First-principles data

We ran MACE-MPA-0 (machine-learned potential) on CoNiAl [P3m1] (-1.5% biaxial strain in the (10-10) plane) and found that its cell volume per atom is 11.7 Å3/atom.

We ran SevenNet-l3i5+D3(BJ) (machine-learned potential) on orthorhombic indium oxide (In2O3) [Pnma, no. 62] and found that its cell volume per atom is 12.2 Å3/atom. Experimentally, In2O3 (R-3c) has a volume of 12.61 Å³/atom (diffraction).

When hexagonal zinc germanium nitride (ZnGeN2) [P-6m2, no. 187] is calculated with PBE, the cell volume per atom is 11.5 Å3/atom. In experiments on ZnGeN2 (Pna21), the volume is 11.40 Å³/atom (diffraction).

We ran PBEsol on orthorhombic ordered Pd2Ge0.75Si0.25 [Pmm2, no. 25] (at 16 GPa) and found that its cell volume per atom is 13.4 Å3/atom.

When monoclinic Au1 Cr2 Mn1 O4 [C2/m, no. 12] is calculated with MACE-MPA-0 (machine-learned potential), the cell volume per atom is 12.5 Å3/atom.

When orthorhombic ordered W0.5Mo0.5 [Pmm2, no. 25] (+2.4% uniaxial strain along [010]) is calculated with EAM (force field), the cell volume per atom is 16.0 Å3/atom.

When orthorhombic Ir1 O5 W1 [Amm2, no. 38] (+2% uniaxial strain along [010]) is calculated with PET-MAD-S 1.6 (machine-learned potential), the cell volume per atom is 13.2 Å3/atom.

We ran MACE-MPA-0 (machine-learned potential) on MgGa2O4 [R3m] and found that its cell volume per atom is 10.6 Å3/atom.

When rhombohedral Fe1 Ni1 [R-3m, no. 166] is calculated with PBEsol, the cell volume per atom is 10.9 Å3/atom. Measurements on Fe1 Ni1 (P4/mmm) find a volume of 11.49 Å³/atom (diffraction).

We ran SevenNet-l3i5 (machine-learned potential) on monoclinic Mg4 O6 Sn1 Zn1 [P2/m, no. 10] (at 4 GPa) and found that its cell volume per atom is 10.6 Å3/atom.

When monoclinic Fe2 Nb2 O9 Zn2 [Cc, no. 9] is calculated with PBE+U, the cell volume per atom is 11.7 Å3/atom.

We ran r2SCAN on hexagonal C1 N3 Nb4 [P-6m2, no. 187] and found that its cell volume per atom is 11.1 Å3/atom.

When orthorhombic Co5 Fe6 Pt1 [Pmmm, no. 47] is calculated with SevenNet-l3i5 (machine-learned potential) (remark: doubtful: it relaxed to a cell whose proportions differ from the given one's by over 8%), the cell volume per atom is 11.5 Å3/atom.

When KLiTa2O6 [R3] is calculated with PBEsol, the cell volume per atom is 12.3 Å3/atom.

When monoclinic Cr1 Mo1 O6 [Pm, no. 6] is calculated with rVV10, the cell volume per atom is 12.3 Å3/atom.

We ran PET-OMat-S (machine-learned potential) on cubic Ag2 Ni1 Sn1 [Fm-3m, no. 225] and found that its cell volume per atom is 17.3 Å3/atom.

We ran PET-OMat-S+D3(BJ) (machine-learned potential) on β-tridymite SiO2 [P63/mmc] (+1.2% biaxial strain in the (0001) plane) and found that its cell volume per atom is 17.4 Å3/atom. Experimentally, unstrained SiO2 (P63/mmc) has a volume of 15.23 Å³/atom (diffraction).

We ran PET-MAD-S 1.6 (machine-learned potential) on Nb4VC5 [R-3m] (at 2 GPa) and found that its cell volume per atom is 10.8 Å3/atom.

We ran r2SCAN on monoclinic Mo1 O8 Ta1 V1 [Cm, no. 8] (-3% biaxial strain in the (100) plane) and found that its cell volume per atom is 12.9 Å3/atom.

We ran PET-MAD-S 1.6 (machine-learned potential) on orthorhombic C4 Co1 Sc3 [Immm, no. 71] and found that its cell volume per atom is 11.0 Å3/atom. In the lab, it shows a volume of 11.11 Å³/atom (293 K, diffraction).

We ran rev-vdW-DF2 on AsSI [Pnma] (-2% biaxial strain in the (001) plane) and found that its cell volume per atom is 26.4 Å3/atom.

We ran SevenNet-l3i5 (machine-learned potential) on cubic ordered Cd0.5Zn0.5V2O4 [F-43m, no. 216] and found that its cell volume per atom is 11.9 Å3/atom.

When cubic ordered BaZr0.5Ti0.5O3 [Fm-3m, no. 225] is calculated with optB88-vdW, the cell volume per atom is 13.9 Å3/atom.

We ran PBE on tetragonal Sc1 Te2 Tl1 [I4/mcm, no. 140] and found that its cell volume per atom is 34.9 Å3/atom.

When trigonal Ca1 Cl6 Pb1 Sn1 [P312, no. 149] (+2.4% biaxial strain in the (0001) plane) is calculated with PBEsol, the cell volume per atom is 29.3 Å3/atom.

We ran GFN1-xTB (tight binding) on rock-salt TiN [Fm-3m] (+1.5% uniaxial strain along [110]) and found that its cell volume per atom is 9.2 Å3/atom. Experiment gives unstrained TiN (Fm-3m) a volume of 9.51 Å³/atom (diffraction).

We ran PBEsol on monoclinic Al1 C2 Si1 Zr4 [Pm, no. 6] (at 20 GPa) and found that its cell volume per atom is 14.4 Å3/atom.

We ran TPSS on InBAsP [Pmm2] and found that its cell volume per atom is 19.1 Å3/atom.

We ran r2SCAN on orthorhombic Al3 B8 Mg1 [Fmmm, no. 69] and found that its cell volume per atom is 8.6 Å3/atom.

When monoclinic molybdenum diarsenide (MoAs2) [C2/m, no. 12] (started as C2/m) is calculated with PBEsol, the cell volume per atom is 16.6 Å3/atom. Experiment gives MoAs2 (C2) a volume of 16.77 Å³/atom (diffraction).

We ran MACE-MPA-0 (machine-learned potential) on monoclinic Ga1 In1 O3 [C2/m, no. 12] (at 8 GPa) and found that its cell volume per atom is 11.3 Å3/atom. Experiment gives Ga1 In1 O3 (P63/mmc) at ambient pressure a volume of 11.42 Å³/atom (diffraction).

When antiperovskite Fe3RhN [Pm-3m, no. 221] is calculated with CHGNet 0.3.0 (machine-learned potential), the cell volume per atom is 11.2 Å3/atom.